Simulation summary

Compound & Symmetry & Case & Method & Remark & Result & measured \\
\hline
CuZnSSe & P3m1 & (11$\bar{2}$0) surface plane, 7.6 Å film & PBE+D4 & doubtful: it includes the strain energy of another functional's geometry & specific surface energy 0.6 J/m2 & - \\
HfVSi & P4/nmm & (100) surface plane, 3.6 Å film & r2SCAN & - & work function φ 4.0 eV & - \\
HfTiS$_2$Se$_2$ & Pm & - & PBE+D3(BJ) & - & lattice parameter a 5.825 Å; unit-cell parameter b 3.544 Å; unit-cell edge length c 6.137 Å; mass density 5.878 g/cc; average nearest-neighbor distance 2.491 Å; average distance between Ti and its 6 nearest neighbours 2.504 Å & - \\
Co$_3$NiSi$_8$ & Pm$\bar{3}$m & neutral $\mathrm{V_{Si}}$, 24-atom cell, from the pure elements & r2SCAN & - & formation energy E$_f$ 2.5 eV & - \\
rock-salt tantalum monocarbide & Fm$\bar{3}$m & (001) surface plane, 11.2 Å film & WC & - & work function φ 3.7 eV & work function = 4.3 eV ((001) face, experiment quoted from Aizawa) \\
SnGe$_3$Si$_8$ & P3m1 & neutral $\mathrm{Ge_{Si}}$ (site 3 of 8), 36-atom cell, from the pure elements & PBE & - & formation energy E$_f$ 0.0 eV & - \\
α-MoSi2 & I4/mmm & (001) surface, 11.7 Å film & PBEsol & - & average nearest-neighbor distance 2.544 Å; slab thickness d between the centres of the outermost atoms 10.21 Å; shortest interatomic distance 2.498 Å & - \\
InGaAl2Sb4 & No. 121 & - & PBE & - & theoretical Vickers hardness (H$_v$, empirical model) 4.053 GPa; longitudinal sound velocity v$_l$ (polycrystalline) 4.134 km/s; polycrystalline transverse sound velocity 2.378 km/s; elastic Debye temperature θ$_D$ 248.4 K & - \\